Benchmark for BaMg2Bi2 (P-3m1)

### Volume
| source | value | notes |
|---|---|---|
| LDA | 32.51 Å³/atom | calculated |
| PET-OMAD-S+D3(BJ) (machine-learned potential) | 31.72 Å³/atom | calculated |
| PBEsol | 33.3 Å³/atom | calculated |
| AFQMC on the volume (with the RPA's size correction) | 33.44 Å³/atom | calculated |
| r2SCAN+D3(BJ) | 33.71 Å³/atom | calculated |
| rev-vdW-DF2 | 35.7 Å³/atom | calculated |
| MACE-MPA-0 (machine-learned potential) | 34.65 Å³/atom | calculated |
| r2SCAN | 34.31 Å³/atom | calculated |
| TPSS | 34.42 Å³/atom | calculated |
| HSE06 | 34.17 Å³/atom | calculated |
| PBE | 34.9 Å³/atom | calculated |
| r2SCANh | 34.18 Å³/atom | calculated |
| PBE+D3(BJ) | 33.29 Å³/atom | calculated |
| r2SCAN+rVV10 | 33.8 Å³/atom | calculated |
| expt. | 33.63 Å³/atom | diffraction |